DFT results

formula  space group  case  theory  IP [eV]  lab value
wurtzite AlP (10-10) surface  P63mc  6.7 Å thick  r²SCAN+D3(BJ)  6.00  -
CdCl2  R-3m  sheet, 1 layer  PBE+D3(BJ)  7.99  -
RbBa2PCl2  P-6m2  (11-20) surface, 6.7 Å film  DFT-PBE  2.43  -
CuInSe2 (11-20) surface  R3m  8.2 Å thick  DFT-r2SCAN  4.91  CuInSe2 (I-42d): ionisation energy 5.65 eV (single crystal, (011) face, photoelectron spectroscopy)
rhombohedral Sb2Se3  R-3m  two-dimensional crystal, 1 layer thick  PBE+D3  5.46  Sb2Se3 (orthorhombic, Pbnm setting, Pnma): ionisation energy 5.13 eV ((100) face, XPS valence band edge and secondary electron cut-off)
YAlO3 (11-20) surface  R-3c  5.3 Å thick  DFT (LDA)  6.53  -
Cd2ZnTe3 (100) surface  I-4m2  6.7 Å thick  DFT-PBEsol  5.19  -
SnGe3  Pmn21  (100) surface, 4.2 Å film, hydrogen-capped  DFT (LDA)  5.47  -
ordered HgS0.2Se0.4Te0.4 (11-20) surface  R3m  9.0 Å thick  DFT-PBE  5.23  -
Tl3AsSe2S (010) surface  Cm  9.6 Å thick  HSE06@PBE  5.08  -
Ga3As2Sb (11-20) surface  P3m1  4.1 Å thick  vdW-DF-cx  5.13  -
ordered Hg0.5Zn0.5S (11-20) surface  R3m  5.9 Å thick  HSE06@PBE  6.55  -